Task: estimate the DFT (r2SCAN) result for Sb on the Te site (Sb_Te) (site 3 of 3) in trigonal Hf3ZrS5Te3 (P3m1, trigonal) (1-in-12 replacement).
Answer: electronic DOS in a window of about ±0.4 eV centered on the Fermi energy 0.190 states/eV per atom

Q: What does B3LYP give for tetragonal GaB4P4Sb (I-4, tetragonal)?
A: The theoretical band-gap energy is 2.3 eV.

Q: What does AM05 give for a neutral P-on-As antisite (P_As) (site 4 of 5) in triclinic In7GaP3As5 (P1, triclinic) (supercell of 32 atoms)?
A: The theoretical electronic gap between occupied and empty levels is 0.029 eV.

Q: What does DFT-PBEsol give for orthorhombic CaCoGa4 (Pmma, orthorhombic)?
A: The formation energy per atom is -0.4 eV atom⁻¹.

When ScBiO3 (C2) is measured, the volume is 13.73 Å³/atom (diffraction).
Q: What does hybrid DFT (HSE06) give for orthorhombic ScBiO3 (Pnma, orthorhombic)?
A: The cell volume per atom is 13 Å³/atom.

Q: What does optB88-vdW give for the (001) surface of WPt2Ni2 (C2/m) (8.6 Å film)?
A: The electronic DOS in a window of about ±0.2 eV centered on the Fermi energy is 1.149 states/eV per atom.

Q: What does hybrid DFT (HSE06) give for tetragonal Hf2Pt3 (001) (I4/mmm, tetragonal) (14.6 Å thin film)?
A: The theoretical band-gap energy is 0.0 eV.

Task: estimate the TASK result for the (010) surface of MgPb3S3Se (Cm) (8.2 Å film).
Answer: conduction band minimum below the vacuum level 2.3 eV